[HSE06] TaCrIrNi (Pmmm, No. 47): electronic density of states near the Fermi level (within about 0.2 eV) = 0.400 states/eV per atom, spin polarization near the Fermi level = -36.75 %, largest atomic spin magnetic moment = 2.802 μB
[LDA] PtNi5Si6 (Pmm2): electronic density of states near the Fermi level (within about 0.4 eV) = 0.273 states/eV per atom
[PET-OMat-S (machine-learned potential)] InAsS3Se (P1, No. 1), fixed InPS3Se cell: bulk modulus = 16 GPa
[PBEsol] silver aluminium selenide (AgAlSe2) (P4_2/m, No. 84): average volume per atom = 28.1 Å^3/atom; vs experiment: AgAlSe2 (I-42d): volume = 23.83 Å³/atom (diffraction)
[r²SCAN+rVV10] zinc cyanamide (ZnCN2) (R-3m, No. 166), [1-100] axis strained uniaxially by -1%: a = 3.201 Å, unit-cell edge length c = 14.04 Å, density = 4.186 g/cc, average nearest-neighbor distance = 1.459 Å, shortest N nearest-neighbour distance = 1.228 Å, maximum first-shell bond length around nitrogen = 1.228 Å
[r2SCAN] Pd2AgCu2In (P-6m2, No. 187): density = 10.23 g/cc, average nearest-neighbor distance = 2.601 Å, a = 4.374 Å, unit-cell edge length c = 5.510 Å, mean Pd-site bond distance (CN = 14) = 2.859 Å
[r2SCAN] MgSiO3 post-perovskite (Cmcm), -1.2% uniaxial strain along [100]: calculated lowest direct band-gap energy E_dir = 6.119 eV; vs experiment: unstrained MgSiO3 (enstatite, Pbca): band gap = 8.8 eV (300 K, normal-incidence specular reflectance)
[HSE06] SrPbMo2O8 (I-4, No. 82), [001] axis strained uniaxially by -1.6%: average volume per atom = 14.9 Å^3/atom
[PET-OMat-S (machine-learned potential)] Li3BiO4 (I-42m): average volume per atom = 12.5 Å^3/atom
[HSE06+D3(BJ)] NbZr2Te3SSe2 (Cm, No. 8): calculated band-gap energy = 0.00 eV
[rVV10] C3H5N5 (P2_1/c, No. 14): average volume per atom = 8.8 Å^3/atom; vs experiment: volume = 9.01 Å³/atom (298 K, diffraction)
[r²SCAN+D3(BJ)] C10H4Br2N4S4 (P2_1/c, No. 14), P = 2 GPa: lowest ω_opt(Γ) (< 0 if imaginary) = 39.79 cm-1
[evGW@r²SCAN] ZrMoWO8 (Cm): calculated lowest direct band-gap energy E_dir = 5.520 eV
[HSE06+D3(BJ)] C5H8BrIN2OTe (P-1, No. 2): lowest ω_opt(Γ) (< 0 if imaginary) = 33.45 cm-1
[HSE06+D3(BJ)] C6H3F5O3Se (P-1, No. 2), P = 1 GPa: calculated lowest direct band-gap energy E_dir = 4.771 eV
[r2SCAN] RuCoNiSi6 (Imm2, No. 44), P = 6 GPa: electronic density of states near the Fermi level (within about 0.2 eV) = 0.298 states/eV per atom
[r²SCAN-L] IrNiGe2Si2 (R-3m, No. 166) (remark: doubtful: it includes the strain energy of another functional's geometry): heat of formation = -0.15 eV per atom
[WC] SrPtO3 (P6_3/mmc, No. 194) (remark: doubtful: it includes the strain energy of another functional's geometry): heat of formation = -1.63 eV per atom
[WC] MoCoPt2 (P4/mmm): electronic density of states near the Fermi level (within about 0.2 eV) = 1.392 states/eV per atom, mean magnitude of the group velocity on the Fermi surface = 2.622 10⁵ m/s, spin polarization near the Fermi level = 11.53 %, largest atomic spin magnetic moment = 0.625 μB
[rVV10] C10H16N4O4 (P2_1/c, No. 14), P = 2 GPa: lowest ω_opt(Γ) (< 0 if imaginary) = 22.19 cm-1
[r2SCAN] Ca4AsS2Cl (I4/mmm, No. 139): direction-averaged hole mass mh (harmonic mean) = 0.563 m0, Voigt–Reuss–Hill shear modulus = 35.83 GPa, Hill Young's modulus EH = 87.12 GPa, C11 = 123.0 GPa, C12 = 20.50 GPa
[HSE06] MgHgZn2Te4 (C2, No. 5): average volume per atom = 31.6 Å^3/atom
[PBEsol] indium niobate (InNbO4) (Cc, No. 9): heat of formation = -2.25 eV per atom
[LDA] Ca3Zn3Hg (Imm2): electronic density of states near the Fermi level (within about 0.2 eV) = 0.745 states/eV per atom
[PBEsol] Sr2PtAl (R3m, No. 160): electronic density of states near the Fermi level (within about 0.2 eV) = 0.827 states/eV per atom, mean magnitude of the group velocity on the Fermi surface = 4.082 10⁵ m/s
[r²SCAN+rVV10] C34H16 (P21/c), -2.25% biaxial strain in the (001) plane: average volume per atom = 8.8 Å^3/atom; vs experiment: unstrained C34H16 (P21/c): volume = 9.23 Å³/atom (100 K, diffraction)
[HSE06] BaGd2Se3 (C2/m, No. 12), under biaxial strain of +1.6% in the (100) plane, other dimensions fixed: net magnetization = 0.00 Bohr magnetons per atom
[r2SCAN] GeSi13 (Cm, No. 8), P = 0.5 GPa: direction-averaged hole mass mh (harmonic mean) = 0.214 m0
[LDA] MgAl2O4 (Cmcm): calculated band-gap energy = 5.12 eV
[LDA] Y3Pt2Au3 (P-62m, No. 189): average volume per atom = 20.1 Å^3/atom
[MACE-MPA-0 (machine-learned potential)] Pb3HfTi2O9 (Pm, No. 6): lowest ω_opt(Γ) (< 0 if imaginary) = 36.40 cm-1
[PBEsol] FePd4Pt4 (C2/m, No. 12): electronic density of states near the Fermi level (within about 0.2 eV) = 1.221 states/eV per atom, spin polarization near the Fermi level = -4.63 %, largest atomic spin magnetic moment = 3.277 μB